Computed values

When the (110) facet of chalcopyrite AgAlSe2 (film 4.2 angstroms in thickness) is calculated with DFT-LDA, the ionization potential is 6.20 eV.
When an isolated sheet of In4Te2SeS is calculated with DFT (PBEsol) (remark: doubtful), the ionization potential is 5.18 eV.
When the (001) surface of rutile MgF2 (P42/mnm) (13.7 Å film) is calculated with rVV10, the ionization potential is 7.95 eV.
When the (001) facet of PtS2 (Pa-3, #205) (film 8.7 angstroms in thickness) is calculated with DFT (PBEsol) (remark: doubtful: the cells may differ in a second way, such as a distortion that only some of them made, so their differences needn't come from the stated change), the ionization potential is 5.29 eV.
When a sheet of 1T-SnSe2 (P-3m1) (1 layer) is calculated with PBE+D3(BJ), the ionization potential is 5.95 eV.
We ran DFT (PBEsol) on the (0001) facet of ilmenite ZnSnO3 (film 19.1 angstroms in thickness) and found that its ionization potential is 7.02 eV.
We ran HSE06@PBE on the (11-20) facet of In2AlSb3 (P3m1, #156) (film 9.1 angstroms in thickness) and found that its ionization potential is 4.96 eV.
When a thin (110)-oriented layer of Cs2PtBr6 (t ≈ 8 Å, outermost Br atoms replaced with F) is calculated with r²SCAN+rVV10, the ionization potential is 6.07 eV.
We ran r2SCAN meta-GGA on the (001) facet of InScAl2O6 (P21/c, #14) (film 7.7 angstroms in thickness) and found that its ionization potential is 6.13 eV.
When the (110) facet of GeSiO4 (C2221, #20) (film 5.0 angstroms in thickness) is calculated with DFT (PBEsol), the ionization potential is 8.48 eV.
We ran DFT (PBEsol) on the (010) facet of Ga3PAs2 (Imm2, #44) (film 11.8 angstroms in thickness) and found that its ionization potential is 5.00 eV.
We ran DFT (PBE) on the (110) facet of rock-salt PbSe (film 13.2 angstroms in thickness) and found that its ionization potential is 4.68 eV.
When the (11-20) facet of AgAlS2 (P3m1, #156) (film 15.7 angstroms in thickness) is calculated with DFT (PBEsol), the ionization potential is 5.79 eV.
When an isolated sheet of BiSbSTe2 (R3m, #160) (thickness 1 layer) is calculated with MS2 (remark: doubtful), the ionization potential is 6.11 eV.
We ran SCAN on the (001) facet of CsI3 (Pnma, #62) (film 15.7 angstroms in thickness) and found that its ionization potential is 6.34 eV.
When an isolated sheet of orthorhombic GeS (thickness 1 layer) is calculated with r2SCAN meta-GGA, the ionization potential is 5.27 eV. Experimentally, GeS (orthorhombic (GeS-type, Pnma)) has an ionisation energy of 5.7 eV (photoemission).